Calculated properties

CdZnSSe (space group P3m1), +1.2% strain applied along the [0001] axis
functional: HSEsol
computed band gap: 1.53 eV
experimental value: Cd0.5Zn0.5S0.5Se0.5 (wurtzite, P63mc): band gap = 2.43 eV (film, 300 K, optical transmission)

Y2Sc2GaN5 (space group R3m)
functional: DFT-PBEsol
computed band gap: 0.31 eV

WSTe (space group R3m)
functional: DFT (LDA)
computed band gap: 0.43 eV

Ru3CoNi4 (space group P2/m), +3.38% shear strain between [001] and [010]
functional: DFT-PBE
computed band gap: 0.00 eV

Zr2TiMoN4 (space group I-4m2), +2% (001) biaxial strain
functional: DFT-PBEsol
computed band gap: 0.00 eV

Bi2Te2Se, nanosheet, +1% in-plane biaxial strain
functional: r2SCAN+D3(BJ)
computed band gap: 1.11 eV

Ta2Nb3N5 (space group R-3m)
functional: MS2
computed band gap: 0.00 eV

realgar (AsS) (space group P21/c), +5.4% shear strain between [010] and [001]
functional: DFT (LDA)
computed band gap: 1.46 eV
experimental value: unstrained AsS (P21/c): band gap = 2.4 eV (single crystal, photoconductivity threshold)

BST 50/50 (space group Fm-3m)
functional: B3LYP
computed band gap: 3.64 eV
experimental value: Ba0.5Sr0.5TiO3 (alloy, Pm-3m): optical gap = 3.2 eV (film, spin-coated at 8000 rpm on Si(100), annealed 850 C, reflectance Tauc plot)

CdCoSe2 (space group Cm)
functional: DFT-HSE06
computed band gap: 2.06 eV

MoP (space group P63/mmc), +3% uniaxial strain along [1-100], other dimensions held
functional: DFT-r2SCAN
computed band gap: 0.00 eV
experimental value: unstrained MoP (P-6m2): band gap = 0 eV (a metal, no gap)

Cu2GaAlO4 (space group P-3m1), +3.6% (10-10) biaxial strain
functional: B3LYP
computed band gap: 2.88 eV
experimental value: unstrained CuAl0.5Ga0.5O2 (alloy, R-3m): band gap = 2.84 eV (optical absorption)

ZrSiC2 (space group P3m1), P = 6 GPa
functional: HSE06@PBE
remark: doubtful: the step to a band edge, which was taken from another method's bands, may not hold here
computed band gap: 0.64 eV

In2AlP3 (space group I-4m2)
functional: DFT-PBEsol
computed band gap: 1.26 eV

Sr3VO4 (space group Pm-3m)
functional: DFT-PBEsol
computed band gap: 1.03 eV

rutile-type tellurium(IV) oxide
functional: r2SCAN+D3(BJ)
computed band gap: 0.00 eV
experimental value: TeO2 (P41212): optical gap = 3.5 eV

YSc2As3 (space group P4/mmm)
functional: DFT (LDA)
computed band gap: 0.00 eV

silicon(IV) oxide (space group P6_222), under uniaxial strain of +1% in the [0001] direction, other dimensions fixed
functional: DFT-PBE
computed band gap: 5.50 eV
experimental value: unstrained SiO2 (phase not stated): band gap = 8.8 eV

Cd7S2Se5 (space group Immm), 48% unlike-species pairs, Immm ordering
functional: DFT-PBE
computed band gap: 0.00 eV

Sn3Ge3N8 (space group Pm), +2.25% biaxial strain in the (001) plane
functional: DFT (LDA)
computed band gap: 0.72 eV

LiScS2 (space group P3m1), +0.5% (0001) biaxial strain
functional: PBE+D3(BJ)
computed band gap: 0.79 eV

dirubidium hexafluoromanganate (space group Fm-3m), -0.8% (111) biaxial strain
functional: HSEsol
computed band gap: 5.57 eV

Y2ScAlN4 (space group R-3m)
functional: DFT-PBE
computed band gap: 0.26 eV

Cd4SSe2Te (space group P3m1), -2% (0001) biaxial strain
functional: PBE+D3
computed band gap: 0.00 eV